Simulation summary

DFT (PBEsol) gives the (001) surface of Ac2Cu2O5 in C2/m (9.8 Å film) a work function of 2.57 eV.
HSE06 hybrid DFT predicts that δ-Cr has a calculated band gap of 0.00 eV. Experimentally, Cr (Im-3m) has a band gap of 0 eV (a metal, no gap).
SCAN+rVV10 predicts that the (10-10) surface of Fe in P6/mmm (7.8 Å film) (remark: doubtful: it includes the strain energy of another functional's geometry) has a surface energy γ of 1.65 J/m2. In experiments on Fe (phase not stated), the mean surface energy is 1.95 J/m² (solid-vapor surface).
DFT (PBEsol) predicts that a neutral Zn vacancy in Cd3ZnS2Te2 in Pm (32-atom cell) has a calculated largest gap near EF of 0.563 eV and a calculated energy gap between occupied and unoccupied states of 0.000 eV.
DFT-LDA predicts that SnSi₈C(112̄0) surface in R3m (7.5 Å thick film) (remark: doubtful: it includes the strain energy of another functional's geometry) has a surface energy γ of 1.00 J/m2.
r2SCAN+rVV10 predicts that a neutral vacancy on the Na sublattice (V_Na) (site 2 of 2) in Na₂K₃RbAs₂ in P3m1 (32-atom host supercell) has a calculated largest gap near EF of 0.487 eV and a calculated energy gap between occupied and unoccupied states of 0.000 eV.
HSE06 hybrid DFT gives GaHg₂CuS₄ in I4̄ a formation enthalpy of -0.49 eV per atom.
DFT (PBEsol) gives ZnSeF(100) surface in C2 (10.2 Å thick film) an ionization potential (IP) of 5.76 eV.